Calculated properties

According to GGA-PBEsol, rhombohedral ScInAl2O6 (R3) (under biaxial strain of +2% in the (11-20) plane, other dimensions fixed) has an average in-plane stress (σxx + σyy)/2 (tensile > 0) of 7.566 GPa.

According to MACE-MPA-0 (machine-learned potential), triclinic MgTiS3 (P1) has a formation energy from the elements of -1.23 eV/atom.

At the DFT-LDA level, trigonal InGaAl2P4 (P3m1) ((0001)-plane biaxial strain: +3%) shows an atomic volume of 22.3 A^3/atom.

At the DFT-LDA level, rhombohedral ordered Sn0.125Si0.875 (R3) (under 6 GPa pressure) shows an atomic volume of 17.6 A^3/atom.

According to DFT-LDA, trigonal ordered In2Se0.75S0.25 (P3m1) (remark: doubtful: it includes the strain energy of another functional's geometry) has a formation energy from the elements of -0.35 eV/atom.

At the r2SCAN meta-GGA level, α-W2C (P-3m1) ((0001)-plane biaxial strain: +1.6%) shows a theoretical bandgap of 0.00 eV. Experimentally, unstrained W2C (hexagonal) has a band gap of 0 eV (a metal, no gap).

According to GGA-PBEsol, monoclinic ordered PdGe0.25Si0.75 (Pm) (uniaxial strain ε = +1% along [100]) has an electronic density of states near the Fermi level (within about 0.2 eV) of 0.263 states/eV per atom.

According to GGA-PBEsol, trigonal ordered Si0.5Ge0.5 (P3m1) ((0001)-plane biaxial strain: +1.6%) has a theoretical lowest direct bandgap of 0.186 eV.

According to GGA-PBEsol, PtPd2Ni5Si8 (Pm) has a shortest Pt–neighbor distance in the first coordination shell of 2.395 Å and a maximum distance from Pt to its first-shell neighbors of 2.831 Å.

According to BLYP, CsLaIrO4 (I4mm) has a theoretical bandgap of 0.00 eV.

At the GGA-PBEsol level, a 2D form of PtSe2 (in-plane εxx = εyy = +0.75%) shows an E(ε) − E(0) of 1.042 meV/atom and an average in-plane stress (tensile positive) of 0.708 N/m.

According to LAK, L12 PtFe3 (Pm-3m) has a theoretical bandgap of 0.00 eV.

At the HSEsol level, rhombohedral MgGeN2 (R-3m) (uniaxial strain ε = +0.8% along [0001]) shows a theoretical bandgap of 3.33 eV. When MgGeN2 (Pna21) is measured, the band gap is 4.28 eV (film, optical transmittance).

According to GGA-PBEsol, monoclinic In2GaYN4 (Pm) has an atomic volume of 14.9 A^3/atom.

According to HSE06@PBE, monoclinic Ge2BiSbS5 (Cm) (uniaxial ε_[001] = -1.5%, ε⊥ = 0) has a theoretical lowest direct bandgap of 0.715 eV.

According to PET-OMat-S (machine-learned potential), Si (C2/m) (-0.8% biaxial strain in the (001) plane) (remark: without LO-TO splitting) has a highest-frequency Γ mode without LO–TO splitting of 526 cm-1. In the lab, unstrained Si (Fd-3m) shows a highest zone-centre phonon of 523 cm⁻¹ (298 K, Raman scattering).

At the GGA-PBE level, rhombohedral HgZnSTe (R3m) shows a formation energy from the elements of -0.37 eV/atom.

At the GGA-PBE level, In3P2As (I-4m2) (remark: doubtful: the gap is so narrow that the bands may be crossed or inverted) shows a theoretical bandgap of 0.08 eV.

At the GGA-PBEsol level, tetragonal ordered Sc0.8Al0.2N (I4/mmm) (under 10 GPa pressure) shows an atomic volume of 10.3 A^3/atom.

According to GGA-PBEsol, trigonal CrCdSTe (P3m1) (in the CrMnSTe lattice) has an average nearest-neighbor distance ⟨dNN⟩ of 2.460 Å and an average distance from the Cd site to its 7 nearest neighbors of 2.731 Å.

At the GGA-PBEsol level, monoclinic Zr2Ti2CoPt (C2/m) ((100)-plane biaxial strain: +2%) shows a maximum distance from Co to its first-shell neighbors of 2.689 Å and a strain component in the direction normal to (100) of -2.005 %.

According to SevenNet-0 (machine-learned potential), 2H-CuGaO2 (P63/mmc) has a formation energy from the elements of -1.36 eV/atom.

According to PBE+D3(BJ), 1T-HfS2 (P-3m1) ((0001)-plane biaxial strain: -2%) has an E(ε) − E(0) of 10.51 meV/atom and an average in-plane stress (σxx + σyy)/2 (tensile > 0) of -3.670 GPa.

At the r2SCAN meta-GGA level, hexagonal K3Co2F9 (P63/mmc) shows a net magnetization of 0.57 μB per atom.

At the HSE06@PBE level, tetragonal Li2SrSnS4 (I-42m) (uniaxial strain ε = +2.4% along [100]) shows a theoretical bandgap of 3.52 eV. In the lab, unstrained Li2SrSnS4 (I-42m) shows a band gap of 3.1 eV (powder, optical absorption edge).

At the GGA-PBEsol level, rhombohedral CdZn3S3Se (R3m) (uniaxial strain ε = -1.5% along [0001]) shows a low-frequency dielectric constant of 9.6.

According to r2SCAN meta-GGA, ZrPdSn (F-43m) (+1.5% biaxial strain in the (111) plane) (remark: without LO-TO splitting) has a highest-frequency Γ mode without LO–TO splitting of 195 cm-1.

At the GGA-PBEsol level, hexagonal Lu2GaScO6 (P-6m2) shows an atomic volume of 12.5 A^3/atom.

According to GGA-PBEsol, 2H-BaMnO3 (P63/mmc) (under 1.5 GPa pressure) (remark: not the ground state) has a maximum atom-resolved spin moment of 2.679 μ_B. Experiment gives BaMnO3 (P63/mmc) at ambient pressure an ordered moment of 1.31 μB (for Mn, 1.7 K, neutron powder diffraction).

At the GGA-PBE level, cubic Ba2ZrTiO6 (Fm-3m) (remark: doubtful: it includes the strain energy of another functional's geometry) shows a formation energy from the elements of -3.17 eV/atom.

At the HSE06 hybrid DFT level, hexagonal LaCl3 ((0001)-plane biaxial strain: -0.8%) shows a theoretical lowest direct bandgap of 5.750 eV. As measured, unstrained LaCl3 (P63/m) has an optical gap of 6.53 eV (10 K, luminescence excitation spectrum).

At the WC level, orthorhombic ordered In0.5Al0.5Sb (Amm2) shows an electronic density of states near the Fermi level (within about 0.2 eV) of 0.460 states/eV per atom.